According to r2SCANh, tetragonal tricalcium aluminate [I4/mmm, tetragonal] has a net magnetic moment μ of 0.00 μB/atom.
At the r2SCAN+rVV10 level, orthorhombic AgZn$_2$InSe$_4$ [Pmn2$_1$, orthorhombic] shows an E$_f$ of -0.65 eV per atom.
At the r2SCAN+rVV10 level, B1 tin carbide shows a net magnetic moment μ of 0.00 μB/atom.
At the Boltzmann equation in the hybrid HSE06 level, CaAl4O7 [C2/c] shows a κ$_C$/(κ$_P$ + κ$_C$) at 300 K (phonon BTE, HSE06) of 7.15 %, a HSE06 Boltzmann-transport lattice thermal conductivity anisotropy (highest/lowest direction) at 300 K of 1.49, a lattice thermal conductivity along the least conductive direction at 300 K (BTE, HSE06) of 8.21 W m⁻¹ K⁻¹, a HSE06-BTE average phonon linewidth normalized by frequency at 300 K of 1.19 % and an average lattice thermal conductivity at 300 K (HSE06) of 9.79 W m⁻¹ K⁻¹.
According to PBEsol, NbCuSi2 [P4/nmm] has a smallest principal value of the phonon-limited resistivity tensor at 300 K of 21.71 uOhm cm, a ρ$_{max}$/ρ$_{min}$ over crystal directions of 1.29, a resistivity due to phonon scattering at 77 K, calculated with Ziman's formula of 2.00 uOhm cm, a relative temperature coefficient of the electron-phonon resistivity, d(ln ρ)/dT, at 300 K of 0.427 % per K, a Drude relaxation time at 300 K of 37.5 fs and a ħω_p (PBEsol) of 2.26 eV.
At the rev-vdW-DF2 level, tetragonal Ca$_4$SbAsO [I4mm, tetragonal] shows a density ρ of 3.70 g/cm3 and a ΔE vs. competing phases of 3 meV atom⁻¹.
According to Boltzmann equation in r2SCAN+rVV10, rhombohedral ordered Bi$_2$Te$_{2.5}$S$_{0.5}$ [R$\bar{3}$m, rhombohedral] (temperature: 300) has a mean κ$_{lat}$ at T = 300 K obtained by solving the phonon Boltzmann equation with r2SCAN force constants of 1.49 W m⁻¹ K⁻¹, a mean relative spectral width of the phonon modes at 300 K from Boltzmann transport theory at the r²SCAN level of 2.81 % and an off-diagonal fraction κ$_{OD}$/κ$_L$ at 300 K (BTE, r2SCAN) of 10.41 %.
Measurements on ZnWO4 (P2/c) find a thermal conductivity of 4.54 W/(m K) (along c, 300 K, steady-state longitudinal heat flow). At the Boltzmann equation in r2SCAN level, monoclinic zinc tungstate [P2/c, monoclinic] shows a wave-like tunneling fraction of the lattice thermal conductivity at 300 K calculated with r2SCAN of 8.38 %, a max/min LTC anisotropy at 300 K (DFT-r2SCAN + BTE) of 2.47, a lowest directional κ$_L$ at 300 K (r2SCAN, phonon BTE) of 2.60 W m⁻¹ K⁻¹, a mode-averaged phonon linewidth normalized by frequency at 300 K with the r2SCAN meta-GGA of 2.5 % and a mean κ$_{lat}$ at T = 300 K obtained by solving the phonon Boltzmann equation with r2SCAN force constants of 4.38 W m⁻¹ K⁻¹.
At the HSE06 level, cubic Sc$_3$GaO$_6$ [Ia$\bar{3}$, cubic] (temperature: 300) shows a κ$_{ph}$ at 300 K along the most thermally conductive direction, from the BTE at the HSE06 level of 5.73 W m⁻¹ K⁻¹, an isotropic average of κ$_l$ at 300 K in the absence of isotopic disorder (HSE06 Boltzmann transport calculation) of 5.79 W m⁻¹ K⁻¹, a Γ$_{4ph}$/Γ$_{total}$ of heat-carrying modes (300 K, BTE, HSE06) of 3.2 %, a phonon mean free path at which the normalized cumulative κ$_L$ reaches 0.5 (BTE with HSE06, T = 300 K) of 29.1 nm, a HSE06 lattice thermal conductivity in the a direction at 300 K from the phonon BTE of 5.73 W m⁻¹ K⁻¹ and a BTE-calculated LTC along the b axis at 300 K using HSE06 of 5.73 W m⁻¹ K⁻¹.
At the r2SCAN+rVV10 level, hexagonal Rb$_3$TeSe$_2$ [P$\bar{6}$2m, hexagonal] shows an E$_f$ of -1.06 eV per atom.
According to r2SCAN, cubic ThMg$_{16}$Al$_{12}$ [I$\bar{4}$3m, cubic] has a net magnetic moment μ of 0.00 μB/atom.
According to r2SCAN, monoclinic tristrontium tungstate [P2$_1$/c, monoclinic] has a shear modulus G of 54 GPa and a Young's modulus E of 140 GPa.